First-principles data

Compound, Symmetry, Case, Theory, Cell volume per atom [Å³ per atom], lab value
Hf3Ge3N8, R3, -, GGA-PBEsol, 13.3, -
trigonal CdZn5STe5, "P3m1, trigonal", -, DFT-LDA, 26.4, -
monoclinic SeS, "P2, monoclinic", at p = 3 GPa, PBE+D3(BJ), 20.9, -
monoclinic Ni3Cu3Sn2, "Pm, monoclinic", -, GGA-PBEsol, 13.0, -
layered LiCoO2, "R-3m, rhombohedral", -, GGA-PBE, 8.3, volume = 8.06 Å³/atom (diffraction)
zinc-blende MgSe, -, -, DFT-LDA, 25.3, -
ZnCdTe2, R3m, -, GGA-PBEsol, 31.1, -
monoclinic ordered CdS0.6Se0.4, "Cm, monoclinic", -, GGA-PBEsol, 26.0, -
bcc Fe, Im-3m, -, PET-OMat-S (machine-learned potential), 11.4, "volume = 11.77 Å³/atom (300 K, diffraction)"
Al2AsBi, P3m1, -, r2SCAN meta-GGA, 27.3, -
tetragonal BaTiO3, -, -, MACE-MPA-0 (machine-learned potential), 13.4, volume = 12.85 Å³/atom (diffraction)
cubic MnCo2, "Fd-3m, cubic", -, DFT-LDA, 11.0, -
hexagonal Ca2Ag2CTe, "P-6m2, hexagonal", -, GGA-PBE, 22.9, -
2H-MoSe2, P63/mmc, at 1 GPa, rev-vdW-DF2, 20.0, -
rhombohedral NiAg, "R-3m, rhombohedral", -, DFT-LDA, 13.2, -
Zr2Sn3Se10, C2/m, +2% biaxial strain in the (100) plane, PBE+D3(BJ), 25.7, -